CsCl-type zirconium cobalt, on the r2SCAN structure | RPA (remark: from hcp Zr and ferromagnetic hcp Co) | formation enthalpy: -0.23 eV/atom; vs lab value: formation enthalpy = -71.6 kJ/mol (298 K, direct synthesis calorimetry)
AgPd(IO3)3 [P-1] | BEEF-vdW | formation enthalpy: -0.28 eV/atom
Co2MnGe [Fm-3m] | optB88-vdW | formation enthalpy: -0.21 eV/atom; vs lab value: formation enthalpy = -127 kJ/mol (give or take 0.031, at 298 K, by direct synthesis calorimetry)
Li2In2GeSe6 [Cc] | HSEsol | formation enthalpy: -0.81 eV/atom
CrCl2 (chromous chloride) [Pnnm] | vdW-DF-cx | formation enthalpy: -1.05 eV/atom; vs lab value: formation enthalpy = -395.4 kJ/mol (orthorhombic, 298 K)
C14 ZrAl2 [P63/mmc] | BEEF-vdW | formation enthalpy: -0.56 eV/atom; vs lab value: formation enthalpy = -147 kJ/mol (give or take 0.024, at 298 K, from a review of thermodynamic studies)
Sr2ZnSn2OS6 [P-42_1m] | DFT (r2SCAN) | formation enthalpy: -1.42 eV/atom
Tl2CeP2S7 [P2_1/c] | rev-vdW-DF2 | formation enthalpy: -0.77 eV/atom
K2Au2SnS4 [P-1] | rev-vdW-DF2 | formation enthalpy: -0.71 eV/atom
ReSi (rhenium monosilicide) [P2_13] | HSE06+D3 | formation enthalpy: -0.48 eV/atom; vs lab value: formation enthalpy = -52.7 kJ/mol (cubic, 298 K, uncertainty 20.9 kJ/mol)
Ba6SbB3S12 [P2_1/c] | vdW-DF2 | formation enthalpy: -1.60 eV/atom
Cs3Bi2I6Cl3 [P-3m1] | r2SCAN+rVV10, corrected for spin-orbit coupling | formation enthalpy: -1.27 eV/atom
Na2In2GeS6 [Cc] | RPBE | formation enthalpy: -0.74 eV/atom
perite PbBiO2Cl | r2SCAN+D4 | formation enthalpy: -1.48 eV/atom
Fe2BP3O12 [P63/m] | r2SCAN+U | formation enthalpy: -2.33 eV/atom
tetragonal BaTiO3 [P4mm] | DFT (PBEsol) | formation enthalpy: -3.22 eV/atom; vs lab value: formation enthalpy = -394.8 kcal/mol, or -3.424 eV/atom
alpha-NaFeO2-type KBiSe2 | r2SCAN+rVV10, corrected for spin-orbit coupling | formation enthalpy: -0.85 eV/atom
perovskite potassium nickel trifluoride | PBE0 | formation enthalpy: -2.71 eV/atom
CuInTe2 (copper indium telluride) [I-42d] | revPBE | formation enthalpy: -0.29 eV/atom; vs lab value: formation enthalpy = -107.1 kJ/mol
cementite (iron carbide) | vdW-DF3-opt2 | formation enthalpy: 0.00 eV/atom; vs lab value: formation enthalpy = 25.1 kJ/mol (298 K)
NiWO4 (nickel(II) tungstate) [P2/c] | revPBE+D3 (remark: D3 may have made this false) | formation enthalpy: -1.56 eV/atom; vs lab value: formation enthalpy = -1128.8 kJ/mol (monoclinic, 298 K)
CaAl4O7 (CA2) [C2/c] | HSE06+D3 | formation enthalpy: -3.20 eV/atom; vs lab value: formation enthalpy = -950.7 kcal/mol (298 K)
CuHg(SeO3)2 [P2_1/c] | DFT (PBE) (remark: it relaxed far from the starting structure) | formation enthalpy: -0.65 eV/atom
pseudo-hollandite TlCr5Se8 | B3LYP | formation enthalpy: -0.84 eV/atom